ZrTe5 (Cmcm)
functional: r2SCAN+D3(BJ)
volume: 33.7 Å³ per atom

IrPd$_{2}$ (I4/mmm)
functional: PET-OMat-S (machine-learned potential)
volume: 15.0 Å³ per atom

TiMoCo$_{6}$ (P$\bar{6}$m2), at 4 gigapascals
functional: DFT-PBEsol
volume: 10.8 Å³ per atom

Sr$_{2}$LaInTe$_{4}$ (P2/m)
functional: PET-OMat-S (machine-learned potential)
volume: 37.5 Å³ per atom

Fr4Mg2Se3O (Cm)
functional: PET-MAD-S 1.6 (machine-learned potential)
volume: 36.7 Å³ per atom

Sn4PbSi3 (Amm2)
functional: MACE-MPA-0 (machine-learned potential)
volume: 29.8 Å³ per atom

SrCaO$_{2}$ (R$\bar{3}$m), biaxially strained by -1% in the (0001) plane
functional: PET-OMat-S+D3(BJ) (machine-learned potential)
volume: 15.2 Å³ per atom

YGe$_{3}$ (Cmcm)
functional: hybrid DFT (HSE06)
volume: 20.5 Å³ per atom

PtNiAl$_{2}$ (Fm$\bar{3}$m)
functional: DFT (LDA)
volume: 12.8 Å³ per atom

BaCaCdP$_{2}$ (Cmc2$_{1}$)
functional: PET-OMat-S (machine-learned potential)
volume: 27.0 Å³ per atom

rock-salt YN
functional: TM
volume: 14.6 Å³ per atom
expt.: volume = 14.50 Å³/atom (diffraction)

Sr$_{2}$Au$_{2}$Bi (P4/mbm)
functional: DFT-PBEsol
volume: 27.6 Å³ per atom